DFT-r2SCAN predicts that CaHOBr in P6₃mc, no. 186 has a formation energy from the elements of -2.24 eV atom⁻¹.

DFT-r2SCAN gives V₃Hf₂Ta₃C₈ in P2/m, no. 10 a formation energy from the elements of -0.75 eV atom⁻¹.

PET-OMat-S (machine-learned potential) gives Cu₈GaGe₂ in Immm, no. 71 a formation energy from the elements of 0.00 eV atom⁻¹.

r2SCAN-L gives Pd₂Se₃ in R-3m, no. 166 (remark: doubtful: it includes the strain energy of another functional's geometry) a formation energy from the elements of -0.26 eV atom⁻¹.

DFT-PBEsol predicts that FePtPdNi in Pmm2, no. 25 has a formation energy from the elements of -0.13 eV atom⁻¹.

MACE-MPA-0 (machine-learned potential) gives Pb₃SnO in Pm-3m, no. 221 a formation energy from the elements of -0.37 eV atom⁻¹.

vdW-DF-C09 gives NbIrCo₂ in Amm2, no. 38 (remark: doubtful: it includes the strain energy of another functional's geometry) a formation energy from the elements of -0.36 eV atom⁻¹.

DFT-PBEsol gives HfSe₂ in Pca2₁, no. 29 a formation energy from the elements of -1.18 eV atom⁻¹.

DFT-HSE06 predicts that Cu3SbS4 in P-43m (remark: doubtful: it includes the strain energy of another functional's geometry) has a formation energy from the elements of -0.29 eV atom⁻¹. Experiment gives Cu3SbS4 (I-42m) a formation enthalpy of -248 kJ/mol (powder, 298 K, EMF).

DFT-r2SCAN predicts that Hf₄InC₂As in P-6m2, no. 187 has a formation energy from the elements of -1.00 eV atom⁻¹.

WC predicts that Nb₆AlSnC₂ in Fm-3m, no. 225 (remark: doubtful: it includes the strain energy of another functional's geometry) has a formation energy from the elements of -0.21 eV atom⁻¹.

PET-OMat-S (machine-learned potential) predicts that Hf₂IrPtCu₂Al₂ in P-4m2, no. 115 has a formation energy from the elements of -0.71 eV atom⁻¹.

optPBE-vdW gives Hf3PO in Cmcm a formation energy from the elements of -1.63 eV atom⁻¹.

DFT (LDA) gives CdPbMg2O4 in Pmm2 (remark: doubtful: it includes the strain energy of another functional's geometry) a formation energy from the elements of -1.77 eV atom⁻¹.

DFT (LDA) predicts that Tl2TeCl4Br2 in I4/mmm has a formation energy from the elements of -0.92 eV atom⁻¹.

OFR2 gives BaSr₂RhO₅ in Immm, no. 71 (remark: doubtful: it includes the strain energy of another functional's geometry) a formation energy from the elements of -2.29 eV atom⁻¹.

LAK predicts that MgLaPt2Al2 in P-3m1 (remark: doubtful: it includes the strain energy of another functional's geometry) has a formation energy from the elements of -1.07 eV atom⁻¹.

DFT-HSE06 gives CoReAs2 in P63/mmc a formation energy from the elements of 0.04 eV atom⁻¹.

DFT-HSE06 gives LiNbSe3 in R-3 a formation energy from the elements of -0.93 eV atom⁻¹.

SevenNet-l3i5 (machine-learned potential) predicts that HfZrRh₄ in F-43m, no. 216 has a formation energy from the elements of -0.64 eV atom⁻¹.

DFT (LDA) predicts that Na3PS4 in Pmn21 (remark: doubtful: it includes the strain energy of another functional's geometry) has a formation energy from the elements of -0.90 eV atom⁻¹.

PET-OMat-S (machine-learned potential) gives RhLi₇ in Fm-3m, no. 225 a formation energy from the elements of -0.03 eV atom⁻¹.

DFT-r2SCAN gives BaCu₃Si in P4/nmm, no. 129 a formation energy from the elements of -0.13 eV atom⁻¹.

BEEF-vdW gives Hg3Zn3S4Te2 in P3m1 a formation energy from the elements of -0.31 eV atom⁻¹.

revTPSS gives Sr2Ag2Bi2Se3S3 in Pm (remark: doubtful: it includes the strain energy of another functional's geometry) a formation energy from the elements of -0.90 eV atom⁻¹.

DFT-HSE06 predicts that Sr₁₀N₄SeS₃ in P1, no. 1 has a formation energy from the elements of -1.23 eV atom⁻¹.

DFT-PBEsol predicts that inverse spinel NiGa₂O₄ in Imma, no. 74 has a formation energy from the elements of -1.62 eV atom⁻¹.

DFT (LDA) gives Se3S in C2 (C2 order with 0% unlike pairs) (remark: doubtful: it includes the strain energy of another functional's geometry) a formation energy from the elements of 0.10 eV atom⁻¹.

rev-vdW-DF2 gives MnPdPtO₆ in P-31c, no. 163 a formation energy from the elements of -0.95 eV atom⁻¹.

SevenNet-l3i5 (machine-learned potential) gives IrCo₃Pt in R3m, no. 160 a formation energy from the elements of 0.00 eV atom⁻¹.

r2SCAN+rVV10 predicts that WSnS₄ in Cm, no. 8 has a formation energy from the elements of -0.44 eV atom⁻¹.

TM predicts that La₂Ir₄GeSn₃ in P-4m2, no. 115 (remark: doubtful: it includes the strain energy of another functional's geometry) has a formation energy from the elements of -0.65 eV atom⁻¹.